With DFT (PBEsol), we obtain for NbFe2P2 [I4/mmm] a V/N of 11.9 Å³ per atom.
With r²SCAN+rVV10, we obtain for triclinic PbYCl5 [P-1] a V/N of 25.1 Å³ per atom.
Calculations on cubic Ar2AgBiF6 [Fm-3m] with DFT (r2SCAN) yield a V/N of 17.3 Å³ per atom.
Calculations on SBr4Cl2 [P1] with r²SCAN+rVV10 yield a V/N of 30.0 Å³ per atom.
Calculations on hexagonal CeBiThF4 [P63mc] with r²SCAN+U yield a V/N of 17.9 Å³ per atom.
With DFT (r2SCAN), we obtain for orthorhombic LiOsWO6 [Pbcn] a V/N of 10.9 Å³ per atom.
With DFT (PBE), we obtain for β-Ga2O3 [C2/m] a V/N of 11.0 Å³ per atom. In the lab, it shows a volume of 10.44 Å³/atom (273 K, diffraction).
With hybrid DFT (HSE06), we obtain for orthorhombic Cu2GeSe3 [Imm2] a V/N of 21.9 Å³ per atom. In experiments on Cu2GeSe3 (Cc), the volume is 21.48 Å³/atom (293 K, diffraction).
With DFT (r2SCAN), we obtain for trigonal Y3Au7In2 [P-3m1] a V/N of 20.7 Å³ per atom.
Calculations on UB [Cmcm] with DFT (r2SCAN) yield a V/N of 13.2 Å³ per atom.
With PBE0, we obtain for LiInO2 [I41/amd] a V/N of 10.9 Å³ per atom.
Calculations on orthorhombic BaNiS2 [Cmcm] with DFT (r2SCAN) yield a V/N of 23.5 Å³ per atom. Measurements on BaNiS2 (P4/nmm) find a volume of 21.82 Å³/atom (diffraction).
With DFT (r2SCAN), we obtain for monoclinic Sr2GdBiO6 [P21/c] a V/N of 15.1 Å³ per atom.
Calculations on TiB [Cmcm] with DFT (r2SCAN) yield a V/N of 10.6 Å³ per atom. In the lab, TiB (Pnma) shows a volume of 10.67 Å³/atom (diffraction).
With r²SCAN+rVV10, we obtain for Pb2Ni5O12 [P2/m] a V/N of 13.2 Å³ per atom.
With DFT (r2SCAN), we obtain for CsWIF6 [R3m] a V/N of 26.4 Å³ per atom.